First-principles data

compound & symmetry & method & remark & result & experiment \\
\hline
Sc8Zr2LiZn & I4/mmm & vdW-DF-cx & doubtful: it includes the strain energy of another functional's geometry & formation energy 0.0 eV per atom & - \\
yttrium indium oxide (YInO₃) & R3c & WC & - & calculated bandgap 2.7 eV & YInO3 (P63cm): band gap 3.8 eV (powder, diffuse reflectance edge) \\
Na₂La₄Ta₂S₁₁O & P1 & DFT (r2SCAN) & - & lowest zone-center optical phonon frequency (negative if imaginary) 42.13 cm-1; relative permittivity ε_r (electronic contribution, averaged over directions) 6.881; directionally averaged long-wavelength refractive index 2.623 & - \\
MnPSe & Pmn2₁ & DFT (r2SCAN) & without LO-TO splitting & highest optical phonon frequency at Γ 422 cm-1 & - \\
CuSn₄ & Ccce & r²SCAN+D3(BJ)+SOC & - & formation energy 0.1 eV per atom & - \\
silver metaborate (AgBO₂) & I4̄2d & DFT (r2SCAN) & without LO-TO splitting & highest optical phonon frequency at Γ 964 cm-1 & - \\
BaCu₂VS₄ & I222 & DFT (r2SCAN) & - & net magnetization 0.1 μB per atom & - \\
dinickel germanide (Ni₂Ge) & P6₃/mmc & DFT (LDA) & without LO-TO splitting & highest optical phonon frequency at Γ 312 cm-1 & - \\